DFT results

According to DFT-PBEsol, rock-salt GaN in Fm-3m has a mean atomic volume of 9 Å3/atom. Experimentally, GaN (P63mc) has a volume of 11.52 Å³/atom (diffraction).

According to MACE-MPA-0 (machine-learned potential), CoFePt₂Ni₄ in Pmmm, No. 47 ((001) biaxial strain, ε = +0.8%) has a mean atomic volume of 13 Å3/atom.

According to DFT-PBEsol, SrMnSbF in P4/nmm, No. 129 ((001) biaxial strain, ε = +1.5%) has a mean atomic volume of 21 Å3/atom.

According to DFT-r2SCAN, Li3InF6 in Fm-3m has a mean atomic volume of 13 Å3/atom.

According to DFT-PBE, MnZnPI in Cm, No. 8 has a mean atomic volume of 26 Å3/atom.

According to SevenNet-l3i5 (machine-learned potential), MgTiGeO5 in Amm2 (-1.2% biaxial strain in the (010) plane) has a mean atomic volume of 11 Å3/atom.

At the DFT-PBEsol level, MnFePd₃Ni₃ in Pmm2, No. 25 (+2.4% uniaxial strain parallel to [001]) shows a mean atomic volume of 13 Å3/atom.

According to DFT-PBEsol, fct CoPt has a mean atomic volume of 13 Å3/atom. As measured, it has a volume of 13.34 Å³/atom (diffraction).

According to SevenNet-l3i5 (machine-learned potential), ZrNbC2 in R-3m has a mean atomic volume of 12 Å3/atom.

At the DFT (LDA) level, lanthanum yttrium oxide in P3̄m1, No. 164 ((0001) biaxial strain, ε = +0.8%) shows a mean atomic volume of 14 Å3/atom.

At the DFT-PBEsol level, Hf₂GeNbO₈ in Amm2, No. 38 shows a mean atomic volume of 11 Å3/atom.

At the DFT-PBEsol level, Fe2PtCo in Pmmm shows a mean atomic volume of 12 Å3/atom.

According to DFT-PBE, TaSbO₅ in I4mm, No. 107 (pressure: 5 GPa) has a mean atomic volume of 18 Å3/atom.

At the DFT-PBEsol level, TaNbO₅ in P2/m, No. 10 ((001) biaxial strain, ε = +1.5%) shows a mean atomic volume of 14 Å3/atom.

At the MACE-MPA-0 (machine-learned potential) level, Ge₃Si₃N₈ in Imm2, No. 44 ((100) biaxial strain, ε = +2.25%) shows a mean atomic volume of 10 Å3/atom.

According to DFT-PBEsol, K₂SbNbO₆ in Pm, No. 6 (remark: doubtful: it relaxed to a cell whose proportions differ from the given one's by over 8%) has a mean atomic volume of 13 Å3/atom.